First-principles data

When NaLi₂TaS₄ [I4̄2m, No. 121] is calculated with DFT-r2SCAN, the rigidity modulus is 9.4 GPa and the Young's modulus is 25.4 GPa.
We ran DFT-r2SCAN on BaCeN₂ [P6₃/mmc, No. 194] and found that its rigidity modulus is 43.6 GPa and its Young's modulus is 116 GPa.
When SrCaH₂Br₂ [P4mm, No. 99] is calculated with DFT-r2SCAN, the rigidity modulus is 17.2 GPa and the Young's modulus is 42.4 GPa.
When RbScSn2O6 [C2/m] is calculated with r²SCAN+rVV10, the rigidity modulus is 39.8 GPa and the Young's modulus is 103 GPa.
We ran r²SCAN+U on SrNiF6 [R-3m] and found that its rigidity modulus is 30 GPa and its Young's modulus is 77 GPa.
When LiRaF₃ [Pm3̄m, No. 221] is calculated with DFT-r2SCAN, the rigidity modulus is 44.8 GPa and the Young's modulus is 112 GPa.
We ran DFT-r2SCAN on LiLaF₄ [I4₁/a, No. 88] and found that its rigidity modulus is 26 GPa and its Young's modulus is 69 GPa.
We ran DFT-r2SCAN on LiGaF₄ [P2₁/c, No. 14] and found that its rigidity modulus is 41.6 GPa and its Young's modulus is 104 GPa.
We ran DFT-r2SCAN on LiSbO3 [Pnna] and found that its rigidity modulus is 71 GPa and its Young's modulus is 176 GPa.
When DyIr₂Ga₃ [P6/mmm, No. 191] is calculated with DFT-PBEsol, the rigidity modulus is 65 GPa and the Young's modulus is 171 GPa.
We ran r²SCAN+rVV10 on RbInSiS₄ [I222, No. 23] and found that its rigidity modulus is 11.6 GPa and its Young's modulus is 28.9 GPa.
We ran DFT-r2SCAN on HoAgSiO₄ [Pnma, No. 62] and found that its rigidity modulus is 40.8 GPa and its Young's modulus is 111 GPa.
When KBr₃ [R3̄m, No. 166] is calculated with r²SCAN+rVV10, the rigidity modulus is 4.4 GPa and the Young's modulus is 12 GPa.
When PdAsS [P213] is calculated with DFT-r2SCAN, the rigidity modulus is 41 GPa and the Young's modulus is 110 GPa.
We ran r²SCAN+rVV10 on LiSnCl₃ [R3c, No. 161] and found that its rigidity modulus is 7.2 GPa and its Young's modulus is 18.9 GPa.
When Ta₈Ni₈GeSi₇ [Pm, No. 6] is calculated with DFT-r2SCAN, the rigidity modulus is 71 GPa and the Young's modulus is 193 GPa.
We ran DFT-r2SCAN on Na2SnO3 [C2/m] and found that its rigidity modulus is 61.7 GPa and its Young's modulus is 152 GPa.
When Zn₂(NH₂)F₃ [P222₁, No. 17] is calculated with r²SCAN+rVV10, the rigidity modulus is 8.5 GPa and the Young's modulus is 22.7 GPa.
When Mn₃BN [Cmcm, No. 63] is calculated with DFT-r2SCAN, the rigidity modulus is 109.2 GPa and the Young's modulus is 263 GPa.
When DyS₂ [P4/nmm, No. 129] is calculated with DFT-r2SCAN, the rigidity modulus is 49 GPa and the Young's modulus is 125 GPa.
We ran DFT-r2SCAN on NeCaF₂ [Fm3̄m, No. 225] and found that its rigidity modulus is 37.5 GPa and its Young's modulus is 97.8 GPa.
We ran DFT-r2SCAN on double perovskite Ba₂ScNbO₆ and found that its rigidity modulus is 101 GPa and its Young's modulus is 250 GPa.
We ran DFT-r2SCAN on LiSi [I41/a] and found that its rigidity modulus is 41 GPa and its Young's modulus is 98 GPa.
When Nd₂Si₂O₇ [P2₁/c, No. 14] is calculated with DFT-r2SCAN, the rigidity modulus is 52 GPa and the Young's modulus is 134 GPa. When Nd2Si2O7 (type A, P41) is measured, the Young's modulus is 153 GPa (ceramic, 300 K, nanoindentation).